First-principles data

- epsilon-ZrH2 (#139): PBEsol (remark: without LO-TO splitting) ω_max(Γ) 1303 cm^-1
- rutile GeO2 (#136): PET-OMAD-S (machine-learned potential) (remark: without LO-TO splitting) ω_max(Γ) 810 cm^-1; vs experiment: highest zone-centre phonon 870 cm⁻¹ (rutile, single crystal, B2g, Raman)
- CuPt-type GaInAs2: PBEsol (remark: without LO-TO splitting) ω_max(Γ) 245 cm^-1
- Sn3Se2Te (#164): PET-OMAD-S (machine-learned potential) (remark: without LO-TO splitting) ω_max(Γ) 145 cm^-1
- zinc-blende BeSe (F-43m), -0.75% uniaxial strain along [111]: PBEsol (remark: without LO-TO splitting) ω_max(Γ) 516 cm^-1; vs experiment: BeSe (F-43m): highest zone-centre phonon 501 cm⁻¹ (film, Raman scattering)
- defect chalcopyrite CdGa2Se4 (I-4): PBEsol (remark: without LO-TO splitting) ω_max(Γ) 253 cm^-1; vs experiment: highest zone-centre phonon 257 cm⁻¹ (single crystal, room-temperature Raman)
- GaAl3As4 (P-43m): PBEsol (remark: without LO-TO splitting) ω_max(Γ) 372 cm^-1
- AlSb (F-43m): PET-OMat-S+D3(BJ) (machine-learned potential) (remark: without LO-TO splitting) ω_max(Γ) 317 cm^-1; vs experiment: highest zone-centre phonon 319 cm⁻¹ (infrared reststrahlen reflectivity)
- rock salt KI, pressurized to 1 GPa: PBEsol (remark: without LO-TO splitting) ω_max(Γ) 116 cm^-1; vs experiment: KI (Fm-3m): highest zone-centre phonon 101 cm⁻¹ (film, far-infrared transmission)
- WHfCN (#156): PBEsol (remark: without LO-TO splitting) ω_max(Γ) 720 cm^-1
- AlGaBAs3 (#156): PBEsol (remark: without LO-TO splitting) ω_max(Γ) 626 cm^-1
- B2 AlIr (#221): BLYP (remark: without LO-TO splitting) ω_max(Γ) 233 cm^-1
- HfNbC2 (R-3m): PBEsol (remark: without LO-TO splitting) ω_max(Γ) 698 cm^-1
- YTe (#187): PBEsol (remark: without LO-TO splitting) ω_max(Γ) 184 cm^-1
- CaMg2As2 (P-3m1), at 1 GPa: PBEsol (remark: without LO-TO splitting) ω_max(Γ) 284 cm^-1
- VZr2N3 (#164): r2SCAN (remark: doubtful; without LO-TO splitting) ω_max(Γ) 550 cm^-1
- NbTa3C4 (#123): PET-OMAD-S (machine-learned potential) (remark: without LO-TO splitting) ω_max(Γ) 634 cm^-1
- galena (PbS) (#225), pressurized to 1 GPa: PBEsol (remark: without LO-TO splitting) ω_max(Γ) 79 cm^-1; vs experiment: PbS (Fm-3m) at ambient pressure: highest zone-centre phonon 65.04 cm⁻¹ (300 K, zone-centre TO phonon)
- ZrHfCO (#123): r2SCAN (remark: without LO-TO splitting) ω_max(Γ) 537 cm^-1
- MoGe (#187): PBEsol (remark: without LO-TO splitting) ω_max(Γ) 307 cm^-1
- W2NbCN2 (P3m1): PBEsol (remark: without LO-TO splitting) ω_max(Γ) 702 cm^-1
- Mg2CaSb2 (#164): PET-OMAD-S (machine-learned potential) (remark: without LO-TO splitting) ω_max(Γ) 240 cm^-1
- rorisite (CaFCl), pressurized to 6 GPa: PBEsol (remark: without LO-TO splitting) ω_max(Γ) 370 cm^-1
- Sc2BGe2 (#139): PBEsol (remark: without LO-TO splitting) ω_max(Γ) 818 cm^-1